Relaxed structures from a DFT study of Sr on Mo's site in MoSe2 (P63/mmc)

They can include metastable forms and reference structures, such as a clean host or a free molecule. Learned potentials proposed many of the starting structures, and made any amorphous part.

A periodic cell (Mo37Se76Sr, charge -3, atomic moments summing to 0.8 μB), relaxed in r2SCAN+rVV10:
114
Lattice="-11.5687 -8.5875 0 -13.2214 5.725 0 -6.6107 0 -13.0926" pbc="T T T"
Se -18.182 -4.449 -11.563
Se -29.486 -2.04 -11.573
Se -8.531 0.813 -11.568
Se -24.736 -4.773 -11.485
Se -10.011 -1.961 -11.493
Se -26.342 -1.934 -11.489
Se -23.092 -1.901 -11.482
Se -13.269 -1.93 -11.484
Se -19.848 -1.775 -11.492
Se -16.52 -1.788 -11.494
Se -24.825 0.934 -11.481
Se -11.666 0.923 -11.491
Se -21.505 1.015 -11.481
Se -18.191 1.029 -11.483
Se -14.874 0.973 -11.498
Se -16.443 3.779 -11.493
Se -21.431 -4.782 -11.44
Se -14.925 -4.786 -11.442
Se -19.838 3.888 -11.442
Sr -18.18 -6.672 -9.819
Mo -14.74 -6.733 -9.819
Mo -26.374 -3.836 -9.819
Mo -23.096 -3.811 -9.819
Mo -13.255 -3.832 -9.819
Mo -19.834 -3.639 -9.82
Mo -16.522 -3.644 -9.819
Mo -24.738 -0.972 -9.819
Mo -11.64 -0.982 -9.819
Mo -8.401 -1.03 -9.819
Mo -21.486 -0.875 -9.819
Mo -18.183 -0.86 -9.82
Mo -14.877 -0.901 -9.819
Mo -10.056 1.847 -9.819
Mo -23.197 1.895 -9.819
Mo -16.495 1.91 -9.82
Mo -13.254 1.91 -9.819
Mo -19.846 1.965 -9.82
Mo -18.053 4.705 -9.82
Se -21.43 -4.781 -8.199
Se -14.924 -4.786 -8.196
Se -11.603 -4.791 -8.157
Se -23.092 -1.901 -8.156
Se -13.269 -1.93 -8.154
Se -6.616 -1.837 -8.198
Se -21.504 1.015 -8.157
Se -18.19 1.029 -8.157
Se -13.167 3.815 -8.154
Se -16.264 -7.766 -8.066
Se -18.181 -4.449 -8.076
Se -10.011 -1.961 -8.146
Se -26.342 -1.934 -8.149
Se -19.847 -1.776 -8.148
Se -16.52 -1.788 -8.145
Se -8.53 0.813 -8.069
Se -11.665 0.924 -8.147
Se -14.874 0.972 -8.141
Se -16.443 3.779 -8.146
Se -18.178 -6.679 -4.949
Se -14.867 -6.679 -4.935
Se -11.567 -6.679 -4.922
Se -23.137 -3.813 -4.932
Se -19.837 -3.814 -4.938
Se -16.521 -3.815 -4.939
Se -13.218 -3.819 -4.932
Se -9.919 -3.819 -4.93
Se -21.488 -0.954 -4.93
Se -18.18 -0.954 -4.935
Se -14.872 -0.954 -4.933
Se -11.569 -0.955 -4.935
Se -8.263 -0.959 -4.939
Se -4.958 -0.958 -4.938
Se -19.833 1.909 -4.937
Se -16.527 1.908 -4.933
Se -13.222 1.91 -4.933
Se -9.919 1.913 -4.939
Se -14.874 4.774 -4.932
Mo -13.222 -7.633 -3.263
Mo -21.486 -4.769 -3.271
Mo -18.178 -4.768 -3.283
Mo -14.873 -4.77 -3.273
Mo -11.568 -4.77 -3.262
Mo -8.261 -4.77 -3.273
Mo -23.135 -1.908 -3.262
Mo -19.832 -1.908 -3.273
Mo -16.525 -1.909 -3.275
Mo -13.22 -1.909 -3.271
Mo -9.915 -1.908 -3.273
Mo -6.609 -1.909 -3.273
Mo -18.18 0.955 -3.274
Mo -14.873 0.956 -3.272
Mo -11.569 0.955 -3.274
Mo -8.263 0.954 -3.285
Mo -4.956 0.954 -3.282
Mo -16.526 3.817 -3.273
Mo -13.22 3.817 -3.273
Se -14.88 -6.678 -1.61
Se -11.568 -6.679 -1.596
Se -23.138 -3.82 -1.606
Se -19.829 -3.818 -1.614
Se -16.528 -3.818 -1.613
Se -13.225 -3.815 -1.606
Se -9.911 -3.814 -1.607
Se -6.61 -3.817 -1.609
Se -21.48 -0.951 -1.606
Se -18.177 -0.955 -1.613
Se -14.875 -0.953 -1.613
Se -11.568 -0.953 -1.611
Se -8.262 -0.951 -1.617
Se -4.958 -0.951 -1.613
Se -16.527 1.908 -1.612
Se -13.22 1.91 -1.61
Se -9.913 1.906 -1.618
Se -6.611 1.909 -1.624
Se -14.874 4.767 -1.607

A periodic cell (Mo17Se36Sr), relaxed in HSE06 with forces of up to 0.13 eV/Å left:
54
Lattice="9.916 0 0 4.958 8.5875 0 0 0 13.0926" pbc="T T T"
Se 1.985 0.734 1.503
Se 7.974 0.783 1.515
Se 9.896 4.228 1.507
Se 4.967 0.922 1.602
Se 8.316 6.713 1.605
Se 11.542 6.711 1.602
Se 3.208 3.761 1.727
Se 6.62 3.803 1.692
Se 4.948 6.678 1.687
Sr 9.955 1.938 3.067
Mo 3.439 1.785 3.327
Mo 6.503 1.837 3.301
Mo 4.928 4.744 3.302
Mo 8.231 4.925 3.28
Mo 11.536 4.953 3.323
Mo 6.717 7.527 3.273
Mo 9.93 7.644 3.311
Mo 13.117 7.567 3.295
Se 8.12 0.865 4.948
Se 3.236 3.778 4.907
Se 6.633 3.806 4.896
Se 4.96 6.691 4.895
Se 1.853 0.82 4.97
Se 4.99 0.922 5.023
Se 9.906 4.073 4.979
Se 8.293 6.702 5.001
Se 11.559 6.727 5.019
Se 3.304 1.906 8.178
Se 6.612 1.907 8.179
Se 9.917 1.909 8.181
Se 4.956 4.769 8.173
Se 8.262 4.769 8.18
Se 11.567 4.771 8.177
Se 6.609 7.635 8.181
Se 9.917 7.635 8.18
Se 13.221 7.636 8.178
Mo 1.657 0.958 9.819
Mo 4.963 0.96 9.814
Mo 8.269 0.959 9.818
Mo 3.31 3.821 9.81
Mo 6.611 3.82 9.812
Mo 9.92 3.822 9.817
Mo 4.961 6.679 9.811
Mo 8.266 6.682 9.813
Mo 11.574 6.683 9.813
Se 3.309 1.912 11.448
Se 6.608 1.911 11.45
Se 8.256 4.772 11.447
Se 11.574 4.772 11.447
Se 6.607 7.626 11.449
Se 9.917 7.633 11.448
Se 13.223 7.629 11.449
Se 9.916 1.91 11.457
Se 4.956 4.769 11.451

A periodic cell (Mo17Se36Sr, charge -1, net moment 1 μB), relaxed in HSE06:
54
Lattice="9.916 0 0 4.958 8.5875 0 0 0 13.0926" pbc="T T T"
Se 1.896 0.799 1.519
Se 8.027 0.817 1.519
Se 9.908 4.116 1.521
Se 4.957 0.927 1.599
Se 8.295 6.7 1.587
Se 11.546 6.696 1.598
Se 3.276 3.798 1.675
Se 6.636 3.801 1.674
Se 4.958 6.702 1.67
Mo 3.394 1.833 3.277
Mo 6.516 1.842 3.277
Sr 9.914 1.912 3.254
Mo 4.954 4.766 3.277
Mo 8.262 4.906 3.278
Mo 11.549 4.886 3.278
Mo 6.715 7.563 3.274
Mo 9.91 7.628 3.278
Mo 13.123 7.578 3.277
Se 3.277 3.798 4.88
Se 6.636 3.801 4.88
Se 4.96 6.703 4.884
Se 1.883 0.806 5.02
Se 8.043 0.825 5.021
Se 4.958 0.927 4.957
Se 9.907 4.097 5.024
Se 8.293 6.7 4.968
Se 11.548 6.695 4.958
Se 3.307 1.91 8.183
Se 6.611 1.909 8.183
Se 9.917 1.909 8.181
Se 4.958 4.771 8.178
Se 8.261 4.771 8.183
Se 11.571 4.771 8.181
Se 6.609 7.633 8.184
Se 9.917 7.635 8.184
Se 13.222 7.634 8.182
Mo 1.658 0.958 9.82
Mo 4.962 0.96 9.819
Mo 8.269 0.959 9.819
Mo 3.311 3.821 9.819
Mo 6.612 3.821 9.819
Mo 9.921 3.822 9.819
Mo 4.962 6.68 9.819
Mo 8.266 6.682 9.819
Mo 11.575 6.682 9.819
Se 3.307 1.91 11.457
Se 6.611 1.909 11.456
Se 9.917 1.91 11.459
Se 4.958 4.77 11.459
Se 8.261 4.771 11.454
Se 11.572 4.771 11.455
Se 6.609 7.631 11.455
Se 9.917 7.633 11.454
Se 13.223 7.632 11.455

A periodic cell (Mo17Se36Sr, charge -2, net moment 2 μB), relaxed in HSE06:
54
Lattice="9.916 0 0 4.958 8.5875 0 0 0 13.0926" pbc="T T T"
Se 1.887 0.816 1.508
Se 8.055 0.835 1.528
Se 9.914 4.099 1.511
Se 4.97 0.93 1.583
Se 8.29 6.702 1.596
Se 11.553 6.711 1.586
Se 3.261 3.792 1.683
Se 6.631 3.804 1.668
Se 4.955 6.697 1.664
Mo 3.408 1.81 3.27
Mo 6.52 1.851 3.27
Sr 9.937 1.921 3.268
Mo 4.953 4.766 3.27
Mo 8.257 4.893 3.271
Mo 11.536 4.913 3.27
Mo 6.699 7.564 3.269
Mo 9.924 7.643 3.27
Mo 13.137 7.578 3.27
Se 3.261 3.792 4.857
Se 6.631 3.804 4.871
Se 4.956 6.697 4.876
Se 8.29 6.702 4.944
Se 1.887 0.817 5.029
Se 8.057 0.835 5.01
Se 4.971 0.929 4.958
Se 9.914 4.096 5.03
Se 11.554 6.709 4.955
Se 3.307 1.91 8.178
Se 6.611 1.909 8.179
Se 9.917 1.909 8.176
Se 4.957 4.771 8.173
Se 8.26 4.771 8.178
Se 11.571 4.771 8.177
Se 6.609 7.632 8.179
Se 9.915 7.635 8.18
Se 13.223 7.635 8.177
Mo 1.658 0.957 9.816
Mo 4.962 0.959 9.817
Mo 8.268 0.958 9.816
Mo 3.311 3.821 9.816
Mo 6.611 3.821 9.816
Mo 9.92 3.822 9.816
Mo 4.961 6.679 9.816
Mo 8.264 6.682 9.816
Mo 11.574 6.682 9.815
Se 3.306 1.909 11.455
Se 6.612 1.909 11.455
Se 9.917 1.91 11.456
Se 4.958 4.77 11.459
Se 8.261 4.77 11.452
Se 11.572 4.772 11.453
Se 6.609 7.631 11.454
Se 9.917 7.632 11.452
Se 13.223 7.633 11.453

A periodic cell (Mo17Se36Sr, charge -3, net moment 1 μB), relaxed in HSE06 with forces of up to 0.11 eV/Å left:
54
Lattice="9.916 0 0 4.958 8.5875 0 0 0 13.0926" pbc="T T T"
Se 1.877 0.827 1.51
Se 8.046 0.83 1.517
Se 9.912 4.061 1.505
Se 4.957 0.939 1.6
Se 8.298 6.685 1.598
Se 11.544 6.678 1.598
Se 3.294 3.814 1.667
Se 6.626 3.812 1.663
Se 4.962 6.726 1.674
Mo 3.388 1.868 3.271
Mo 6.521 1.871 3.268
Sr 9.918 1.913 3.271
Mo 4.962 4.79 3.27
Mo 8.256 4.868 3.27
Mo 11.559 4.858 3.27
Mo 6.732 7.585 3.27
Mo 9.914 7.629 3.27
Mo 13.108 7.583 3.271
Se 4.959 0.937 4.94
Se 3.294 3.815 4.873
Se 6.627 3.811 4.875
Se 4.963 6.725 4.868
Se 8.299 6.684 4.942
Se 11.544 6.677 4.942
Se 1.878 0.826 5.03
Se 8.047 0.828 5.023
Se 9.912 4.059 5.035
Se 3.307 1.91 8.176
Se 6.61 1.91 8.177
Se 9.917 1.91 8.173
Se 4.959 4.773 8.171
Se 8.262 4.771 8.175
Se 11.57 4.771 8.174
Se 6.609 7.632 8.176
Se 9.916 7.635 8.176
Se 13.222 7.635 8.175
Mo 1.658 0.957 9.816
Mo 4.961 0.96 9.818
Mo 8.268 0.958 9.816
Mo 3.311 3.822 9.816
Mo 6.612 3.822 9.816
Mo 9.92 3.823 9.816
Mo 4.961 6.68 9.816
Mo 8.264 6.681 9.815
Mo 11.574 6.681 9.815
Se 3.306 1.909 11.457
Se 6.613 1.909 11.457
Se 9.917 1.909 11.458
Se 4.96 4.771 11.461
Se 8.261 4.77 11.456
Se 11.571 4.771 11.456
Se 6.61 7.632 11.456
Se 9.917 7.631 11.455
Se 13.222 7.633 11.455

A periodic cell (Mo17Se36Sr, charge -4), relaxed in HSE06:
54
Lattice="9.916 0 0 4.958 8.5875 0 0 0 13.0926" pbc="T T T"
Se 1.861 0.82 1.506
Se 8.053 0.821 1.495
Se 9.915 4.046 1.507
Se 4.962 0.923 1.598
Se 8.277 6.676 1.624
Se 11.555 6.682 1.604
Se 3.282 3.789 1.675
Se 6.623 3.795 1.665
Se 4.957 6.684 1.671
Mo 3.382 1.831 3.274
Mo 6.521 1.851 3.27
Sr 9.901 1.88 3.273
Mo 4.955 4.755 3.273
Mo 8.262 4.834 3.271
Mo 11.551 4.851 3.272
Mo 6.677 7.576 3.276
Mo 9.919 7.622 3.273
Mo 13.142 7.563 3.277
Se 4.965 0.922 4.947
Se 3.281 3.79 4.871
Se 6.626 3.794 4.875
Se 4.957 6.681 4.882
Se 8.278 6.673 4.923
Se 11.554 6.678 4.944
Se 1.863 0.818 5.042
Se 9.915 4.043 5.038
Se 8.054 0.819 5.051
Se 3.307 1.894 8.177
Se 6.61 1.894 8.177
Se 9.917 1.897 8.174
Se 4.958 4.759 8.168
Se 8.26 4.755 8.177
Se 11.569 4.757 8.175
Se 6.606 7.616 8.176
Se 9.914 7.62 8.176
Se 13.222 7.622 8.173
Mo 1.657 0.942 9.818
Mo 4.961 0.945 9.822
Mo 8.269 0.945 9.819
Mo 3.313 3.808 9.819
Mo 6.607 3.806 9.819
Mo 9.919 3.809 9.821
Mo 4.959 6.663 9.82
Mo 8.262 6.667 9.82
Mo 11.574 6.668 9.818
Se 3.305 1.895 11.464
Se 6.613 1.893 11.466
Se 9.918 1.895 11.466
Se 4.959 4.756 11.471
Se 8.257 4.755 11.462
Se 11.57 4.758 11.462
Se 6.607 7.618 11.463
Se 9.916 7.617 11.463
Se 13.221 7.62 11.462

A periodic cell (Mo17Se36Sr, charge -1, net moment 3 μB), relaxed in HSE06 with forces of up to 0.14 eV/Å left:
54
Lattice="9.916 0 0 4.958 8.5875 0 0 0 13.0926" pbc="T T T"
Se 1.874 0.822 1.516
Se 8.047 0.83 1.51
Se 9.911 4.086 1.521
Se 4.963 0.932 1.593
Se 8.291 6.699 1.593
Se 11.55 6.701 1.593
Se 3.283 3.806 1.665
Se 6.635 3.807 1.664
Se 4.959 6.708 1.667
Mo 3.385 1.843 3.27
Mo 6.524 1.849 3.269
Sr 9.912 1.907 3.268
Mo 4.957 4.77 3.27
Mo 8.272 4.881 3.271
Mo 11.553 4.874 3.271
Mo 6.711 7.586 3.27
Mo 9.92 7.636 3.27
Mo 13.124 7.587 3.271
Se 4.965 0.93 4.947
Se 3.284 3.805 4.876
Se 6.635 3.806 4.875
Se 4.96 6.707 4.875
Se 8.291 6.697 4.947
Se 11.55 6.698 4.949
Se 1.876 0.82 5.02
Se 8.049 0.83 5.029
Se 9.912 4.08 5.022
Se 3.307 1.909 8.179
Se 6.611 1.908 8.179
Se 9.918 1.908 8.177
Se 4.958 4.772 8.174
Se 8.261 4.771 8.178
Se 11.571 4.772 8.177
Se 6.61 7.633 8.18
Se 9.916 7.634 8.18
Se 13.223 7.635 8.177
Mo 1.658 0.957 9.817
Mo 4.962 0.959 9.816
Mo 8.268 0.958 9.816
Mo 3.312 3.821 9.816
Mo 6.611 3.821 9.815
Mo 9.92 3.823 9.815
Mo 4.961 6.68 9.816
Mo 8.265 6.682 9.816
Mo 11.574 6.683 9.815
Se 3.307 1.91 11.455
Se 6.612 1.909 11.454
Se 9.917 1.91 11.454
Se 4.959 4.771 11.457
Se 8.262 4.771 11.451
Se 11.571 4.772 11.452
Se 6.61 7.632 11.453
Se 9.916 7.633 11.451
Se 13.222 7.634 11.453

A periodic cell (Mo17Se36Sr), relaxed in DD-RSH-CAM with forces of up to 0.12 eV/Å left:
54
Lattice="9.916 0 0 4.958 8.5875 0 0 0 13.0926" pbc="T T T"
Se 1.987 0.733 1.499
Se 7.973 0.783 1.51
Se 9.897 4.23 1.503
Se 4.967 0.923 1.601
Se 8.316 6.712 1.606
Se 11.542 6.711 1.602
Se 3.208 3.761 1.725
Se 6.619 3.803 1.69
Se 4.948 6.677 1.685
Sr 9.956 1.939 3.064
Mo 3.437 1.787 3.328
Mo 6.505 1.839 3.301
Mo 4.926 4.743 3.302
Mo 8.232 4.921 3.279
Mo 11.537 4.95 3.325
Mo 6.715 7.53 3.272
Mo 9.929 7.644 3.311
Mo 13.119 7.568 3.295
Se 3.236 3.778 4.911
Se 6.633 3.807 4.898
Se 4.96 6.691 4.897
Se 1.853 0.82 4.973
Se 4.992 0.923 5.024
Se 8.121 0.866 4.953
Se 9.905 4.072 4.982
Se 8.292 6.702 5.002
Se 11.56 6.727 5.02
Se 3.304 1.905 8.178
Se 6.612 1.907 8.178
Se 9.917 1.908 8.18
Se 4.956 4.769 8.172
Se 8.262 4.769 8.179
Se 11.566 4.77 8.176
Se 6.609 7.635 8.181
Se 9.917 7.635 8.18
Se 13.221 7.636 8.177
Mo 1.657 0.958 9.82
Mo 4.963 0.96 9.813
Mo 8.269 0.959 9.818
Mo 3.31 3.821 9.81
Mo 6.611 3.82 9.812
Mo 9.92 3.822 9.817
Mo 4.961 6.679 9.811
Mo 8.266 6.682 9.813
Mo 11.575 6.682 9.813
Se 3.309 1.912 11.449
Se 8.256 4.772 11.447
Se 11.574 4.772 11.448
Se 6.607 7.626 11.449
Se 9.917 7.633 11.449
Se 13.223 7.629 11.45
Se 6.608 1.91 11.451
Se 9.916 1.91 11.458
Se 4.955 4.769 11.452

A periodic cell (Mo17Se36Sr, charge -1, net moment 1 μB), relaxed in DD-RSH-CAM:
54
Lattice="9.916 0 0 4.958 8.5875 0 0 0 13.0926" pbc="T T T"
Se 1.897 0.798 1.514
Se 8.027 0.817 1.514
Se 9.907 4.118 1.517
Se 4.958 0.927 1.598
Se 8.295 6.7 1.586
Se 11.546 6.697 1.596
Se 3.275 3.798 1.674
Se 6.637 3.801 1.674
Se 4.958 6.702 1.669
Mo 3.392 1.832 3.277
Mo 6.517 1.841 3.277
Sr 9.914 1.912 3.254
Mo 4.954 4.766 3.277
Mo 8.263 4.906 3.278
Mo 11.547 4.886 3.278
Mo 6.715 7.564 3.274
Mo 9.91 7.628 3.278
Mo 13.124 7.58 3.277
Se 3.276 3.797 4.881
Se 6.637 3.801 4.881
Se 4.96 6.703 4.885
Se 1.884 0.805 5.024
Se 8.043 0.825 5.025
Se 4.959 0.927 4.958
Se 9.907 4.098 5.027
Se 8.293 6.7 4.969
Se 11.549 6.695 4.96
Se 3.306 1.909 8.182
Se 6.611 1.909 8.182
Se 9.917 1.909 8.18
Se 4.958 4.771 8.177
Se 8.261 4.771 8.182
Se 11.57 4.771 8.18
Se 6.609 7.633 8.184
Se 9.916 7.635 8.183
Se 13.222 7.634 8.181
Mo 1.658 0.958 9.82
Mo 4.963 0.96 9.819
Mo 8.269 0.959 9.82
Mo 3.312 3.821 9.819
Mo 6.612 3.821 9.819
Mo 9.921 3.822 9.819
Mo 4.962 6.68 9.819
Mo 8.266 6.682 9.819
Mo 11.575 6.682 9.819
Se 3.307 1.91 11.458
Se 6.611 1.909 11.457
Se 9.917 1.91 11.46
Se 4.958 4.77 11.46
Se 8.261 4.77 11.454
Se 11.571 4.771 11.456
Se 6.609 7.631 11.456
Se 9.917 7.633 11.455
Se 13.223 7.632 11.456

A periodic cell (Mo17Se36Sr, charge -2, net moment 2 μB), relaxed in DD-RSH-CAM:
54
Lattice="9.916 0 0 4.958 8.5875 0 0 0 13.0926" pbc="T T T"
Se 1.888 0.816 1.504
Se 8.055 0.835 1.524
Se 9.914 4.1 1.508
Se 4.971 0.93 1.581
Se 8.29 6.701 1.594
Se 11.553 6.712 1.584
Se 3.26 3.792 1.684
Se 6.631 3.804 1.668
Se 4.955 6.698 1.664
Mo 3.407 1.808 3.27
Mo 6.522 1.85 3.27
Sr 9.938 1.921 3.268
Mo 4.953 4.766 3.27
Mo 8.258 4.892 3.271
Mo 11.534 4.913 3.27
Mo 6.699 7.566 3.269
Mo 9.923 7.642 3.27
Mo 13.136 7.581 3.27
Se 3.26 3.792 4.856
Se 6.631 3.803 4.872
Se 4.956 6.698 4.876
Se 8.289 6.701 4.946
Se 1.888 0.816 5.032
Se 8.057 0.835 5.014
Se 4.972 0.929 4.959
Se 9.914 4.097 5.033
Se 11.554 6.71 4.956
Se 3.307 1.91 8.178
Se 6.61 1.909 8.178
Se 9.917 1.909 8.175
Se 4.957 4.771 8.172
Se 8.26 4.771 8.177
Se 11.57 4.771 8.176
Se 6.608 7.632 8.178
Se 9.915 7.635 8.179
Se 13.223 7.635 8.176
Mo 1.658 0.957 9.816
Mo 4.962 0.96 9.817
Mo 8.268 0.959 9.816
Mo 3.311 3.821 9.816
Mo 6.611 3.821 9.816
Mo 9.92 3.823 9.816
Mo 4.961 6.679 9.816
Mo 8.264 6.681 9.816
Mo 11.574 6.682 9.815
Se 3.306 1.909 11.456
Se 6.612 1.909 11.456
Se 9.917 1.909 11.457
Se 4.958 4.77 11.46
Se 8.26 4.77 11.453
Se 11.571 4.772 11.454
Se 6.608 7.631 11.455
Se 9.917 7.631 11.453
Se 13.223 7.633 11.454

A periodic cell (Mo17Se36Sr, charge -3, net moment 1 μB), relaxed in DD-RSH-CAM with forces of up to 0.10 eV/Å left:
54
Lattice="9.916 0 0 4.958 8.5875 0 0 0 13.0926" pbc="T T T"
Se 1.879 0.826 1.506
Se 8.047 0.83 1.512
Se 9.912 4.062 1.501
Se 4.959 0.938 1.597
Se 8.298 6.686 1.596
Se 11.543 6.681 1.594
Se 3.291 3.812 1.669
Se 6.626 3.811 1.663
Se 4.962 6.727 1.674
Mo 3.39 1.861 3.271
Mo 6.523 1.867 3.268
Sr 9.92 1.913 3.271
Mo 4.96 4.791 3.27
Mo 8.259 4.87 3.269
Mo 11.554 4.864 3.27
Mo 6.732 7.585 3.27
Mo 9.913 7.629 3.27
Mo 13.105 7.586 3.271
Se 4.961 0.936 4.943
Se 3.291 3.813 4.872
Se 6.627 3.81 4.873
Se 4.962 6.726 4.869
Se 8.299 6.684 4.944
Se 11.544 6.68 4.946
Se 1.88 0.825 5.034
Se 8.048 0.828 5.028
Se 9.912 4.06 5.04
Se 3.307 1.91 8.175
Se 6.61 1.909 8.176
Se 9.917 1.91 8.173
Se 4.958 4.773 8.169
Se 8.262 4.771 8.174
Se 11.57 4.771 8.173
Se 6.609 7.632 8.175
Se 9.916 7.635 8.176
Se 13.222 7.635 8.174
Mo 1.658 0.957 9.816
Mo 4.961 0.96 9.818
Mo 8.268 0.958 9.816
Mo 3.312 3.822 9.816
Mo 6.611 3.822 9.816
Mo 9.92 3.823 9.816
Mo 4.961 6.68 9.816
Mo 8.264 6.681 9.815
Mo 11.574 6.681 9.815
Se 3.305 1.909 11.459
Se 6.613 1.909 11.458
Se 9.917 1.909 11.459
Se 4.96 4.771 11.463
Se 8.261 4.77 11.457
Se 11.571 4.771 11.457
Se 6.61 7.632 11.457
Se 9.916 7.631 11.456
Se 13.222 7.633 11.456

A periodic cell (Mo17Se36Sr, charge -4), relaxed in DD-RSH-CAM:
54
Lattice="9.916 0 0 4.958 8.5875 0 0 0 13.0926" pbc="T T T"
Se 1.863 0.819 1.503
Se 8.052 0.821 1.492
Se 9.915 4.048 1.505
Se 4.962 0.922 1.596
Se 8.277 6.676 1.623
Se 11.555 6.683 1.602
Se 3.281 3.789 1.676
Se 6.624 3.794 1.665
Se 4.957 6.686 1.673
Mo 3.382 1.827 3.274
Mo 6.521 1.848 3.269
Sr 9.901 1.88 3.273
Mo 4.955 4.755 3.273
Mo 8.265 4.835 3.271
Mo 11.548 4.853 3.272
Mo 6.679 7.578 3.276
Mo 9.918 7.622 3.273
Mo 13.139 7.564 3.277
Se 4.965 0.921 4.949
Se 3.28 3.789 4.87
Se 6.627 3.793 4.873
Se 4.957 6.682 4.882
Se 8.279 6.673 4.924
Se 11.554 6.679 4.946
Se 1.865 0.817 5.045
Se 9.915 4.045 5.04
Se 8.053 0.818 5.055
Se 3.306 1.894 8.176
Se 6.61 1.893 8.176
Se 9.917 1.897 8.173
Se 4.958 4.759 8.166
Se 8.259 4.755 8.176
Se 11.569 4.757 8.175
Se 6.606 7.616 8.175
Se 9.914 7.62 8.175
Se 13.222 7.622 8.172
Mo 1.657 0.941 9.818
Mo 4.961 0.945 9.822
Mo 8.269 0.945 9.819
Mo 3.314 3.809 9.819
Mo 6.607 3.806 9.819
Mo 9.918 3.809 9.821
Mo 4.958 6.663 9.82
Mo 8.262 6.667 9.82
Mo 11.574 6.668 9.818
Se 3.305 1.895 11.465
Se 6.613 1.893 11.467
Se 9.918 1.895 11.466
Se 4.96 4.756 11.473
Se 8.257 4.755 11.463
Se 11.57 4.758 11.462
Se 6.607 7.618 11.464
Se 9.916 7.617 11.464
Se 13.221 7.62 11.463

A periodic cell (Mo17Se36Sr, charge -1, net moment 3 μB), relaxed in DD-RSH-CAM:
54
Lattice="9.916 0 0 4.958 8.5875 0 0 0 13.0926" pbc="T T T"
Se 1.883 0.82 1.51
Se 8.041 0.827 1.503
Se 9.914 4.092 1.513
Se 4.963 0.932 1.592
Se 8.292 6.699 1.594
Se 11.55 6.701 1.592
Se 3.281 3.805 1.664
Se 6.637 3.806 1.665
Se 4.959 6.711 1.669
Mo 3.389 1.84 3.27
Mo 6.521 1.842 3.269
Sr 9.909 1.904 3.268
Mo 4.954 4.768 3.27
Mo 8.274 4.883 3.27
Mo 11.551 4.879 3.27
Mo 6.715 7.588 3.27
Mo 9.919 7.636 3.27
Mo 13.116 7.588 3.271
Se 4.965 0.931 4.947
Se 3.282 3.804 4.877
Se 6.637 3.805 4.874
Se 4.96 6.71 4.873
Se 8.293 6.697 4.946
Se 11.549 6.698 4.949
Se 1.884 0.819 5.027
Se 8.043 0.827 5.036
Se 9.914 4.088 5.028
Se 3.307 1.91 8.179
Se 6.611 1.909 8.18
Se 9.917 1.909 8.176
Se 4.958 4.771 8.174
Se 8.261 4.771 8.179
Se 11.571 4.772 8.178
Se 6.609 7.633 8.18
Se 9.915 7.634 8.181
Se 13.223 7.634 8.179
Mo 1.658 0.958 9.817
Mo 4.962 0.96 9.816
Mo 8.268 0.959 9.816
Mo 3.312 3.822 9.816
Mo 6.612 3.821 9.816
Mo 9.921 3.822 9.815
Mo 4.962 6.68 9.816
Mo 8.265 6.682 9.816
Mo 11.574 6.683 9.815
Se 3.307 1.91 11.454
Se 6.612 1.91 11.453
Se 9.917 1.91 11.455
Se 4.959 4.771 11.457
Se 8.261 4.771 11.451
Se 11.571 4.772 11.452
Se 6.609 7.631 11.453
Se 9.916 7.633 11.451
Se 13.223 7.633 11.452
